DFT results

RPBE predicts that Co1 Ge3 La1 [#107] has a formation enthalpy of -0.57 eV/atom.

DFT-r2SCAN gives Cd1 Cs2 Ge3 S8 [#19] an a of 7.496 angstrom, a unit-cell parameter b of 12.982 angstrom and a lattice parameter c of 17.227 angstrom. In the lab, Cd1 Cs2 Ge3 S8 (P212121) shows a = 7.419, b = 12.51, c = 17.084 Å (293 K, diffraction, on the paper's own axes).

B3LYP predicts that chalcopyrite AgGaSe2 [I-42d] has a calculated VBM–CBM gap of 1.44 eV. Measurements on it find a band gap of 1.8 eV.

LAK predicts that Mn3Al2Si3O12 garnet has a V/N of 9.9 Å3/atom. In the lab, it shows a volume of 9.77 Å³/atom (103 K, diffraction).

DFT-HSE06 predicts that Ge1 Na2 S4 Sr1 [#161] has a formation enthalpy of -1.30 eV/atom.

vdW-DF-cx predicts that Cs2 Pd1 Se8 [#142] has a calculated VBM–CBM gap of 1.09 eV.

PBE+D3 predicts that Eu3 In2 P4 [#58] has a formation enthalpy of -0.92 eV/atom.

evGW0 gives AgAlTe2 [I-42d] (on the r2SCAN+rVV10 structure) a calculated VBM–CBM gap of 2.44 eV. In experiments on it, the band gap is 2.27 eV (chalcopyrite, direct).

DFT-HSE06 predicts that rutile MgF2 [P42/mnm] has a V/N of 11.0 Å3/atom. As measured, MgF2 (P42/mnm) has a volume of 10.73 Å³/atom (diffraction).

r2SCAN with independent particles and HSE06's gap, where absorption reaches 1 per μm gives Ge1 Li2 Pb1 S4 [#121] (single point on the r2SCAN geometry) a calculated Eg,opt of 3.09 eV. In the lab, it shows a band gap of 2.41 eV.

rVV10 gives tetragonal scheelite BiVO4 a formation enthalpy of -2.16 eV/atom.

r2SCAN0 predicts that B1 YN has a calculated VBM–CBM gap of 2.03 eV. Experiment gives it a band gap of 1.5 eV.